Compound, Space group, Functional, Volume [Å³/atom], experiment
scheelite-type YVO₄, -, r2SCAN+rVV10, 11.7, YVO4 (I41/amd): volume 13.28 Å³/atom (diffraction)
Li₅Hg₂Bi₅, P4/mmm, r2SCAN+rVV10, 23.6, -
KRhGeO₄, Pnma, DFT-r2SCAN, 13.9, -
Na₂Sr₂Ti₄VSi₂O₁₆(PO₄), C2, DFT-r2SCAN, 12.0, -
Re₂Si, P6₃/mmc, DFT-r2SCAN, 14.1, -
Ga₂Nb₃Br₉, C2/m, r2SCAN+rVV10, 27.6, -
PdCuZn, Cmmm, DFT-r2SCAN, 13.2, -
YInSiO₅, C2/c, DFT-r2SCAN, 12.8, -
α-AgSbS₂, C2/c, DFT-HSE06, 24.9, volume 23.17 Å³/atom (diffraction)
CsTa(PO₄)₂, P2₁/m, r2SCAN+rVV10, 16.8, -
K₄OBr₂, C2/m, DFT-r2SCAN, 29.4, K4OBr2 (I4/mmm): volume 31.25 Å³/atom (diffraction)
Lu₂PbC, P6₃/mmc, r2SCAN+rVV10, 20.7, -
LaSiAsO₆, P312, DFT-r2SCAN, 11.7, -
CaCoRuAs₂, I4̄m2, DFT-r2SCAN, 17.7, -
MnIr₄, I4/m, DFT-r2SCAN, 14.0, -
LaBN₂, P2₁, DFT-r2SCAN, 13.2, LaBN2 (P-1): volume 12.64 Å³/atom (diffraction)